Simulation summary

| Compound | Symmetry | System | Theory | Calculated Eg [eV] | observed |
|---|---|---|---|---|---|
| Cd3Mg2Te5 | C2, monoclinic | (100) slab, 20.4 Å thick film | HSE03 | 1.52 | Cd0.6Mg0.4Te (alloy, F-43m): band gap 2.35 eV (film, 5 K) |